formula, space group, case, lab value, functional, remark, result
MgGa5O8, F-43m, -, -, DFT (r2SCAN), -, lattice parameter along the a axis 8.431 angstrom; ρ_calc 5.552 g/cm³; average nearest-neighbor distance 1.993 angstrom; mean bond length at the Ga site for 4-fold coordination 2.005 angstrom
tetragonal InAsS4, "I-4, No. 82", -, -, DFT (r2SCAN), -, lattice parameter along the a axis 5.826 angstrom; cell parameter along the c axis 9.308 angstrom
orthorhombic TaRh6Pt5, "Cmmm, No. 65", "silver-on-platinum substitution (site 2 of 3), 1 in 15", -, DFT (r2SCAN), -, lattice parameter along the a axis 3.890 angstrom; cell parameter along the b axis 11.66 angstrom; cell parameter along the c axis 7.756 angstrom; mean dopant-site bond length (CN = 12) 2.759 angstrom; relative change in volume per atom 0.255 %
rhombohedral lithium hexachloroiridate(IV), "R-3, No. 148", "sulfur-on-chlorine substitution, 4.17% S", -, r2SCAN+rVV10, doubtful, lattice parameter along the a axis 6.161 angstrom; cell parameter along the c axis 16.80 angstrom; mean dopant-site bond length (CN = 3) 2.633 angstrom; relative change in volume per atom 0.235 %
YbH2O2Cl, P21/m, "Hf substituting for Yb, 25% Hf", -, DFT (r2SCAN), -, lattice parameter along the a axis 6.198 angstrom; cell parameter along the b axis 3.521 angstrom; cell parameter along the c axis 6.558 angstrom; mean dopant-site bond length (CN = 6) 2.179 angstrom; relative change in volume per atom -0.922 %
tetragonal MgAg6Al, "P4/mmm, No. 123", -, -, DFT (r2SCAN), -, lattice parameter along the a axis 5.728 angstrom; cell parameter along the c axis 4.155 angstrom
Ta3MoS6Se2, Imm2, -, -, r2SCAN+D3(BJ), -, lattice parameter along the a axis 3.319 angstrom; cell parameter along the b axis 24.51 angstrom; cell parameter along the c axis 5.758 angstrom
orthorhombic TiIrSi, "Pnma, No. 62", -, -, DFT (r2SCAN), -, lattice parameter along the a axis 6.258 angstrom; cell parameter along the b axis 3.851 angstrom; cell parameter along the c axis 7.199 angstrom
M'-yttrium tantalate, "P2/c, No. 13", "gadolinium-on-tantalum substitution, 1 in 4", -, DFT-PBEsol, -, lattice parameter along the a axis 5.208 angstrom; cell parameter along the b axis 5.404 angstrom; cell parameter along the c axis 5.262 angstrom; mean dopant-site bond length (CN = 6) 2.270 angstrom; relative change in volume per atom 1.754 %
sinoite (disilicon dinitride oxide), -, -, "a = 8.872, b = 5.492, c = 4.849 Å (diffraction, on the paper's own axes)", hybrid DFT (HSE06), -, lattice parameter along the a axis 8.888 angstrom; cell parameter along the b axis 5.507 angstrom; cell parameter along the c axis 4.858 angstrom
tetragonal Y2O2BrI, "P4mm, No. 99", "tellurium-on-bromine substitution, 1 in 4", -, r2SCAN+D3(BJ), -, lattice parameter along the a axis 3.900 angstrom; cell parameter along the c axis 8.753 angstrom; mean dopant-site bond length (CN = 8) 3.349 angstrom; relative change in volume per atom 1.072 %
tetragonal spinel nickel chromite, -, "aluminum-on-nickel substitution, 1 in 4", -, DFT-PBEsol, doubtful, lattice parameter along the a axis 5.811 angstrom; cell parameter along the c axis 8.260 angstrom; mean dopant-site bond length (CN = 4) 1.814 angstrom; relative change in volume per atom 0.774 %